Simulation summary

With rVV10, we obtain for CoI3 (R-3, rhombohedral) (external pressure of 4.5 GPa) a calculated band-gap energy of 0.24 eV.

Calculations on Ti3TaN (Pm-3m) with rev-vdW-DF2 yield a calculated band-gap energy of 0.00 eV.

Calculations on ScInSe2 (P63/mmc) (+1% biaxial strain in the (0001) plane) with evGW@r2SCAN yield a calculated band-gap energy of 0.67 eV.

Calculations on CoIrAg (I4mm, tetragonal) with BEEF-vdW yield a calculated band-gap energy of 0.00 eV.

Calculations on CdZn3Se4 (P-43m, cubic) with GGA-PBEsol yield a calculated band-gap energy of 0.97 eV. When CdZn3Se4 (alloy, F-43m) is measured, the band gap is 2.46 eV (film, 15 K, photoluminescence).

With SCAN0, we obtain for ZnHg3Se4 (P-43m, cubic) a calculated band-gap energy of 1.01 eV.

With r2SCAN+SOC, we obtain for MoRh (Cmmm, orthorhombic) a calculated band-gap energy of 0.00 eV. Experiment gives MoRh (phase not stated) a band gap of 0 eV (a metal, no gap).

With DD-r2SCANH, we obtain for K2NaRhI4Br2 (C2/m) a calculated band-gap energy of 3.26 eV.

With HSE06+D3(BJ), we obtain for TaNb3Se2 (P4mm, tetragonal) ((001)-plane biaxial strain: +1.5%) a calculated band-gap energy of 0.00 eV.

With r²SCAN, we obtain for Li2MgGeSe2S2 (C2, monoclinic) a calculated band-gap energy of 2.82 eV.

With HSE, we obtain for BeHgS2 (I-42d, tetragonal) a calculated band-gap energy of 2.53 eV.

With r²SCAN, we obtain for HfTi3Zn2 (P4mm, tetragonal) (same cell size and shape as HfTi3Cu2) a calculated band-gap energy of 0.00 eV.

Calculations on Al3GaO4 (P1, triclinic) (+2.4% uniaxial deformation along [001], cell otherwise fixed) with r2SCAN+D3(BJ) yield a calculated band-gap energy of 2.81 eV.

Calculations on In2Al2PAs3 (Cm, monoclinic) (same cell size and shape as Ga2Al2PAs3) with HSE yield a calculated band-gap energy of 1.59 eV.

Calculations on Zr5NbN6 (P-6m2) with HSE yield a calculated band-gap energy of 0.00 eV.

With vdW-DF-cx, we obtain for BiSb3P4Se4 (P1, triclinic) (same cell size and shape as BiSb3P4S4) a calculated band-gap energy of 0.43 eV.

Calculations on GaAl3P2Bi2 (R3m, rhombohedral) ((0001)-plane biaxial strain: +1.5%, cell clamped out of plane) with HSE03 yield a calculated band-gap energy of 0.00 eV.

Calculations on CsYIn2I4Br2 (P1, triclinic) (uniaxial [001] strain of +2%) with r²SCAN (remark: doubtful: the differences between the cells may be largely numerical noise or rounding) yield a calculated band-gap energy of 2.88 eV.

With HISS+SOC, we obtain for MgCo2B2 (I4/mmm) a calculated band-gap energy of 0.00 eV.

With rVV10, we obtain for Sn3O4 (P21/c) (+1.2% biaxial strain in the (100) plane) a calculated band-gap energy of 2.08 eV. In the lab, Sn3O4 (P21/c) shows a band gap of 2.46 eV (powder, nanostructure, UV-vis diffuse reflectance).

Calculations on Cd5SSe3Te (R3m, rhombohedral) with HSEsol yield a calculated band-gap energy of 0.75 eV.

Calculations on YGaH6 (R-3m) (+2% biaxial strain in the (0001) plane) with HSE yield a calculated band-gap energy of 0.00 eV.

With HSE, we obtain for BaZnGe (P6_3/mmc, hexagonal) a calculated band-gap energy of 0.00 eV.

With HSE, we obtain for SrSiTeO6 (P-6c2, hexagonal) a calculated band-gap energy of 5.32 eV.